Calculated properties

Q: What does DFT-HSE06 give for MgZn3Se4 (R3m)?
A: The calculated smallest direct gap is 2.500 eV.

Q: What does PBEsol+U give for Cd3Mg2S4Te (No. 160)?
A: The calculated smallest direct gap is 0.442 eV.

Task: estimate the GLLB-SC result for CdSiF6 (No. 148) (+1% biaxial strain parallel to (10-10)).
Answer: calculated smallest direct gap 9.290 eV

Q: What does N12-SX give for CdPb4S5 (No. 71)?
A: The calculated smallest direct gap is 1.429 eV.

Q: What does BEEF-vdW give for MgLaNO (Pmc21)?
A: The calculated smallest direct gap is 1.309 eV.

Q: What does DFT-r2SCAN give for PbTe (No. 194) (-1.2% biaxial strain parallel to (11-20))?
A: The calculated smallest direct gap is 0.386 eV.
When unstrained PbTe (rocksalt, Fm-3m) is measured, the smallest direct gap is 0.32 eV (300 K, direct).

Task: estimate the r²SCAN+D3(BJ)-ATM result for MgCd5S2Te4 (No. 156) (at 3 GPa).
Answer: calculated smallest direct gap 0.711 eV

Q: What does r²SCANh give for γ-InSe (R3m)?
A: The calculated smallest direct gap is 1.224 eV.
When it is measured, the smallest direct gap is 1.35 eV (rhombohedral).

Task: estimate the DFT-HSE06 result for Ag2HgGeTe4 (No. 121).
Answer: calculated smallest direct gap 0.229 eV

Task: estimate the DFT-HSE06 result for CsRbSe (No. 216).
Answer: calculated smallest direct gap 3.066 eV

Task: estimate the B3LYP result for Al7P3As2Sb2 (R3m).
Answer: calculated smallest direct gap 1.730 eV

Task: estimate the AM05 result for LaYO3 (P-3m1) (at 5 GPa).
Answer: calculated smallest direct gap 3.953 eV

Q: What does DFT-HSE06 give for LiCdSeCl (No. 160) (lattice fixed to that of LiMgSeCl)?
A: The calculated smallest direct gap is 2.638 eV.

Task: estimate the DD-RSH-CAM result for BiO2 (C2/c).
Answer: calculated smallest direct gap 2.985 eV
As measured, it has an optical gap of 2.0 eV (at an unstated temperature).

Task: estimate the HISS result for Zn4SeS2Te (I-4) (+2% biaxial strain in the (100) plane).
Answer: calculated smallest direct gap 2.909 eV

Q: What does DFT-HSE06 give for CuZnHgBS4 (No. 82)?
A: The calculated smallest direct gap is 1.916 eV.

Task: estimate the B1WC result for In3Ga5Se5S3 (No. 156) (-0.75% biaxial strain parallel to (0001)).
Answer: calculated smallest direct gap 1.766 eV

Q: What does DFT-PBEsol give for Rb2NaP (No. 194) (-1.5% biaxial strain parallel to (0001))?
A: The calculated smallest direct gap is 0.315 eV.

Q: What does r²SCAN+D4 give for BaP2O6 (P-31m)?
A: The calculated smallest direct gap is 5.905 eV.

Q: What does WC give for LiZrRhPb (F-43m) (on the lattice of LiZrRhSn)?
A: The calculated smallest direct gap is 1.827 eV.

Q: What does HSEsol give for LiSr2AgAs2 (No. 187) (lattice fixed to that of LiSr2AgP2)?
A: The calculated smallest direct gap is 1.146 eV.

Task: estimate the HISS result for InGa3As2Sb2 (No. 160) (lattice fixed to that of InAl3As2Sb2) (remark: doubtful).
Answer: calculated smallest direct gap 0.418 eV

Q: What does DFT-HSE06 give for CaTlSbBr2Cl4 (No. 5) (uniaxial [001] strain of -3%)?
A: The calculated smallest direct gap is 3.893 eV.

Task: estimate the DFT-HSE06 result for ordered ZrS1.75Te0.25 (No. 160).
Answer: calculated smallest direct gap 0.760 eV, hole mass (harmonic mean over directions) 0.644 m_e, shear modulus (Hill average) 27.75 GPa, Young's modulus (Hill average) 68.25 GPa, elastic constant C11 77.48 GPa and elastic constant C12 22.01 GPa

Task: estimate the DFT-HSE06 result for Th2NPO (No. 156).
Answer: calculated smallest direct gap 2.183 eV

Q: What does PBEsol0 give for ordered Cd0.25Zn0.75O (No. 166) (remark: doubtful)?
A: The calculated smallest direct gap is 2.631 eV.
Experiment gives Cd0.25Zn0.75O (alloy, P63mc) a band gap of 2.46 eV (film, near-band-edge luminescence).

Q: What does mBJ give for Rb3WO3F3 (No. 146)?
A: The calculated smallest direct gap is 5.798 eV.

Task: estimate the DFT-HSE06 result for NaSnGaF6 (No. 143) (lattice fixed to that of InSnGaF6).
Answer: calculated smallest direct gap 5.704 eV

Task: estimate the r²SCAN50 result for In3AlP3Sb (No. 25) (ε_biax = +3% in the (100) plane, all other strains zero).
Answer: calculated smallest direct gap 3.003 eV, energy relative to the unstrained cell 24.78 meV/atom and mean in-plane stress, positive in tension 4.849 GPa

Task: estimate the GLLB-SC result for Na2PbGeBr6 (R3) (at 3 GPa).
Answer: calculated smallest direct gap 3.602 eV

Q: What does DFT-HSE06 give for anatase-type TaNO (-1.5% biaxial strain parallel to (001))?
A: The calculated smallest direct gap is 3.199 eV.
Experiment gives unstrained TaNO (C2/m) a smallest direct gap of 2.59 eV (powder, optical).

Q: What does DFT-PBEsol give for Ga6AlSb7 (I-4m2)?
A: The calculated smallest direct gap is 0.156 eV.